Simulation summary

Formula; Symmetry; Case; Functional; Remark; Result; experiment
LuPt3Ge; P4mm; -; MACE-MPA-0 (machine-learned potential); -; "C44 6.45 GPa; Hill-averaged Poisson ratio 0.364; longitudinal sound velocity v_l (polycrystalline) 2.637 km s⁻¹; S-wave velocity of the polycrystalline material 1.218 km s⁻¹; Debye temperature from elastic constants 153.2 K"; -
VAu4; #12; -2.4% isotropic strain within the (001) plane; r²SCAN; -; "mean density of states in a window of roughly ±0.4 eV centred on E_F 0.488 states/eV per atom; maximum local spin moment 2.415 μ_B; strain energy E_s 9.825 meV atom⁻¹; average in-plane stress (tensile positive) -2.875 GPa"; unstrained VAu4 (I4/m): ordered moment 1 μB (for V, pulsed-field magnetization)
La2Y4Li5Cu; #139; -; SevenNet-l3i5 (machine-learned potential); without LO-TO splitting; ω_max(Γ) 277 cm^-1; -
MgCd6S7; #160; -; HSE; -; mean atomic volume 25.1 Å³/atom; -
CaV3O8; P21/m; -; HSE; -; calculated band gap 2.83 eV; -
CsPF4; #5; -; rev-vdW-DF2; -; calculated direct gap E_g,dir 4.547 eV; -
Lu2ScO2; #139; -; GGA-PBEsol; -; B_0 57 GPa; -
CsUZrTe5; #51; +0.75% [001]/[010] shear strain; GGA-PBEsol; -; "mean nearest-neighbour distance 3.077 Å; shortest Zr–neighbor distance in the first coordination shell 2.890 Å; first-shell Zr bond distance (max.) 3.099 Å"; -
Cs2SCl2Br4; #139; -; GGA-PBEsol; -; B_0 12 GPa; -
Rb3NbO4; #121; -; SevenNet-l3i5+D3(BJ) (machine-learned potential); -; B_0 34 GPa; -
BaSrAu2S2F2; #99; -; SevenNet-0 (machine-learned potential); -; ΔE_f -1.83 eV per atom; -
Bi2O2S; #58; +1% isotropic strain within the (100) plane; GGA-PBEsol; -; mean atomic volume 17.6 Å³/atom; -
RuNi3Ti3Al; #160; -; GGA-PBEsol; -; ΔE_f -0.32 eV per atom; -
CAuClSe; #63; -0.5% isotropic strain within the (010) plane; HSE06+D3; -; "calculated direct gap E_g,dir 3.063 eV; hole effective mass m_h* harmonically averaged over directions 1.150 m₀"; -
Hg2ZnTe3; #71; -; GGA-PBEsol; -; mean atomic volume 25.6 Å³/atom; -
CoAgBi6; R-3; -; GGA-PBEsol; -; "mean density of states in a window of roughly ±0.2 eV centred on E_F 0.694 states/eV per atom; C11 73.56 GPa; C12 70.17 GPa; C13 51.24 GPa; C33 58.13 GPa; C44 21.42 GPa"; -
K2Se5; #12; external pressure of 2 GPa; LDA; -; hole effective mass m_h* harmonically averaged over directions 0.385 m₀; -
Al7P6Sb; #8; -; r²SCAN; -; hole effective mass m_h* harmonically averaged over directions 0.359 m₀; -
KTlI2; R-3m; at 4 GPa; vdW-DF-cx; -; mean atomic volume 36.0 Å³/atom; -
AgTeS2; #31; -1% isotropic strain within the (010) plane; r²SCAN; -; "strain energy E_s 0.747 meV atom⁻¹; average in-plane stress (tensile positive) -0.478 GPa"; -
C12H12N2Te2; P-1; -; PET-MAD-S 1.6+D3(BJ) (machine-learned potential); -; ΔE_f 0.01 eV per atom; -
La6GeTe3S2; #12; under uniaxial strain of -1.2% in the [010] direction; HSE; -; calculated band gap 0.00 eV; -
B6P3AsSb2; #156; -; HSE; -; CBM effective mass 0.33 m₀; -
WCu7; #225; -; LDA; doubtful: it includes the strain energy of another functional's geometry; ΔE_f 0.35 eV per atom; -
CrWN2; #8; -0.75% isotropic strain within the (001) plane; TM; -; total magnetic moment per atom 0.00 μ_B/atom; -
K2Li2TiSe4; #21; -; SevenNet-l3i5+D3(BJ) (machine-learned potential); -; lowest zone-center optical phonon frequency (negative if imaginary) 42.59 cm^-1; -
TaW6Co; #123; -; SevenNet-0 (machine-learned potential); -; "G_VRH 38.24 GPa; Hill Young's modulus E_H 109.8 GPa; C11 346.3 GPa; C12 251.6 GPa; C13 263.9 GPa; C33 314.5 GPa"; -
Fe2CoNi5; #47; ε = +2.4% along [001], all other strain components zero; PET-OMat-S (machine-learned potential); -; "strain energy E_s 4.758 meV atom⁻¹; uniaxial stress (tension positive) 5.748 GPa"; -
YPd2Tl3; #191; -; PET-OMAD-S (machine-learned potential); -; ΔE_f -0.20 eV per atom; -
C16H2Br2F10N4; #2; external pressure of 4 GPa; LDA; -; calculated direct gap E_g,dir 1.733 eV; -
Sn2H2Cl4; #14; -; LDA; doubtful: it relaxed to a cell whose proportions differ from the given one's by over 8%; calculated band gap 3.29 eV; -
Au3Al5; #47; -; HSE; -; calculated band gap 0.00 eV; -